First-principles data

formula & space group & system & functional & remark & result & experimental value \\
\hline
AlB2-type chromium diboride & - & -0.5% uniaxial deformation along [0001] & DFT-PBEsol & - & a 2.990 angstrom; lattice parameter c 2.870 angstrom; mass density 5.500 g/cm3; nearest-neighbor distance averaged over all atoms 1.899 angstrom; shortest B–neighbor distance in the first coordination shell 1.726 angstrom; d_max from B to its first coordination shell 1.726 angstrom & unstrained CrB2 (P6/mmm): density = 5.22 g/cm³ (pycnometry); unstrained CrB2 (θ, AlB2 type, P6/mmm): a = 2.969, c = 3.066 Å \\
Co6FeHf2 & No. 12 & under biaxial strain of +3% in the (010) plane & PET-OMat-S (machine-learned potential) & - & mean atomic volume 13.2 Å³/atom & - \\
Cd5Pb2S6Se & No. 160 & - & DFT-HSE06 & - & calculated minimum vertical band gap 1.964 eV & - \\
InS3SbSe & No. 1 & - & DFT-HSE06 & - & bulk modulus B0 13 GPa & - \\
carbon disulphide (CS2) & No. 136 & 1.5 GPa & rVV10 & - & enthalpy relative to the Pnma phase 19.31 meV per atom & - \\
Nb2MoO6 & P-31m & - & MACE-MPA-0 (machine-learned potential) & - & mean atomic volume 12.5 Å³/atom & - \\
Al2As2In3Sb3 & No. 8 & under biaxial strain of +1% in the (001) plane & DFT-HSE06 & - & calculated E_gap 0.77 eV & - \\
AgCuRh6 & No. 12 & - & DFT-PBEsol & without LO-TO splitting & maximum zone-center phonon frequency (no LO-TO splitting) 249 cm-1 & - \\
Zn2TeSe & P-4m2 & - & LAK & - & mean atomic volume 26.9 Å³/atom & - \\
Cr4GaNiS8 & No. 216 & - & optB86b-vdW & - & net magnetic moment μ 0.77 μB per atom & - \\
iron(II) chloride (FeCl2) & - & freestanding sheet & DFT (LDA) & - & work function Φ 5.65 eV & - \\
HfPdGa & P-62m & - & DFT-PBEsol & - & softest optical mode frequency at q = 0 (negative if unstable) 96.71 cm-1 & - \\
AgCu4Ru3 & No. 8 & - & SOGGA & - & calculated E_gap 0.00 eV & - \\
GeF4 & I-43m & - & HSE06+BSE & - & binding energy of the lowest zero-momentum exciton 3.853 eV; lowest dipole-allowed exciton energy 5.318 eV; refractive index n at 589 nm with electron-hole interaction 1.396 & - \\
CdZn5STe3Se2 & Pm & - & DFT-PBEsol & - & mean atomic volume 25.3 Å³/atom & - \\
S5Te3Ti4 & No. 156 & in the unit cell of Sn4S5Te3 & r2SCAN+D3(BJ) & - & nearest-neighbor distance averaged over all atoms 2.603 angstrom; mean bond length between the Ti site and its 6 nearest neighbours 2.621 angstrom & - \\
B8CrMn & No. 10 & - & DFT-HSE06 & - & mean atomic volume 7.1 Å³/atom & - \\
AlIr6Zn5 & No. 71 & +1% uniaxial deformation along [100] & DFT-r2SCAN & - & a 4.282 angstrom; cell length b 5.976 angstrom; lattice parameter c 12.72 angstrom; mass density 15.38 g/cm3; nearest-neighbor distance averaged over all atoms 2.586 angstrom; shortest Ir–neighbor distance in the first coordination shell 2.570 angstrom & - \\
L12 Fe3Ge & - & under biaxial strain of +1% in the (001) plane & DFT-r2SCAN & - & mean atomic volume 12.4 Å³/atom & unstrained Fe3Ge (P63/mmc): volume = 12.21 Å³/atom (diffraction) \\
Bi2KO6Sc & No. 146 & R3 atomic arrangement with 50% mixed pairs & DFT-HSE06 & - & calculated E_gap 2.27 eV & - \\
C4Cl2F6Te & No. 15 & - & SG4 & doubtful & harmonic average of the effective mass of holes over crystal directions 2.978 mₑ & - \\
Zr2TiCo2Si3 & Cmc21 & - & r2SCAN+rVV10 & - & mean atomic volume 14.7 Å³/atom & - \\
carbon diselenide (CSe2) & No. 136 & 3 GPa & HSE06+D3 & - & calculated E_gap 2.20 eV & - \\
HfIr & No. 123 & in the unit cell of NbIr & DFT-r2SCAN & - & near-Fermi-level density of states (DOS, window half-width ≈ 0.2 eV) 0.672 states/eV per atom; Fermi velocity averaged over the Fermi surface 6.987 10⁵ m/s; GH 70.58 GPa; Young's modulus (Voigt–Reuss–Hill average) 196.7 GPa; elastic tensor component C11 506.6 GPa; elastic tensor component C12 153.6 GPa & - \\
ZrPtS3Se & Cm & - & DFT (LDA) & - & calculated E_gap 0.36 eV & - \\
CoNbPtRu & No. 47 & - & DFT (LDA) & - & near-Fermi-level density of states (DOS, window half-width ≈ 0.2 eV) 0.733 states/eV per atom; Fermi velocity averaged over the Fermi surface 3.822 10⁵ m/s & - \\
spinel MgNi2O4 & - & - & DFT (LDA) & doubtful: it includes the strain energy of another functional's geometry & ΔHf -1.63 eV atom⁻¹ & - \\
CaFeO6Te & No. 149 & UUD spin structure & DFT-PBEsol & - & calculated E_gap 0.00 eV & - \\
Co8NiPd & No. 156 & - & PET-OMat-S (machine-learned potential) & - & bulk modulus B0 165 GPa & - \\
Al4AsN2Sb & No. 25 & - & DFT-PBEsol & - & softest optical mode frequency at q = 0 (negative if unstable) 58.46 cm-1 & - \\
BaBiFSe2 & No. 129 & +1% uniaxial deformation along [110] & DFT-HSE06 & - & mean atomic volume 27.3 Å³/atom & - \\
CrN4WZr2 & No. 12 & in the unit cell of Zr2TiWN4 & DFT-r2SCAN & - & net magnetic moment μ 0.36 μB per atom & - \\